First-principles data

- zabuyelite (Li₂CO₃), biaxial ε∥ = +2.4%, (001) plane: DFT (PBEsol) (remark: without LO-TO splitting) ω_max(Γ) 1463 1/cm; vs measured: unstrained Li2CO3 (C2/c): highest zone-centre phonon 1468 cm⁻¹ (powder, ATR infrared spectroscopy)
- tetragonal perovskite PbTiO₃: DFT (PBE) calculated VBM–CBM gap 1.99 eV
- epsilon-TaN [P6̄2m]: PET-OMat-S (machine-learned potential) shear modulus (VRH average) 179.3 GPa, E_VRH 450.6 GPa, elastic stiffness constant C11 514.8 GPa, elastic stiffness constant C12 216.2 GPa, elastic stiffness constant C13 167.9 GPa, elastic stiffness constant C33 644.7 GPa; vs measured: Young's modulus 575.65 GPa (ε, 293 K)
- L11 PtCu [R-3m]: optB86b-vdW density of states within about 0.2 eV of the Fermi energy 0.431 states/eV per atom, average Fermi velocity 7.329 10⁵ m/s